V₃Sb₂ [R-3m]
functional: PET-MAD-S 1.6 (machine-learned potential)
volume: 17.8 Å³/atom

TaP [I41md]
functional: r²SCAN+D3(BJ)
volume: 15.5 Å³/atom

zirconium monogermanide (ZrGe) [Fm-3m]
functional: PET-OMat-S (machine-learned potential)
volume: 20.6 Å³/atom

Cs2SnBrClI4 [I4mm]
functional: SevenNet-l3i5+D3(BJ) (machine-learned potential)
volume: 40.4 Å³/atom

BeCd₂HgSe₄ [Pm]
functional: PET-OMAD-S (machine-learned potential)
volume: 25.0 Å³/atom

TiGe₃O₈ [P3m1]
functional: GGA-PBEsol
volume: 21.7 Å³/atom

LaNi₂Si [R-3m]
functional: r²SCAN
volume: 17.3 Å³/atom
measured: volume = 17.63 Å³/atom (293 K, diffraction)

La₄Hf₃TiO₁₄ [R-3m]
functional: r²SCAN
volume: 13.8 Å³/atom

Y₂Sc₃In₃N₈ [Cmm2]
functional: r²SCAN
volume: 12.7 Å³/atom

SnSSe [P2₁/m]
functional: PET-OMAD-S+D3(BJ) (machine-learned potential)
remark: doubtful: it relaxed to a cell whose proportions differ from the given one's by over 8%
volume: 22.3 Å³/atom

SnSi₂CGe₂ [Cm]
functional: GGA-PBEsol
volume: 19.1 Å³/atom

Hf2SiGeO8 [Cmmm]
functional: GGA-PBE
volume: 10.9 Å³/atom

NaBaP [P-62m]
functional: PW91
volume: 29.0 Å³/atom
measured: volume = 28.37 Å³/atom (diffraction)

Mg₂ZnCdTe₄ [Pm]
functional: PET-OMat-S (machine-learned potential)
volume: 33.7 Å³/atom

MgZn3O4 [Cm]
functional: GGA-PBEsol
volume: 11.8 Å³/atom

Ca₃SSe₂ [P-6m2]
functional: PET-OMat-S (machine-learned potential)
volume: 25.7 Å³/atom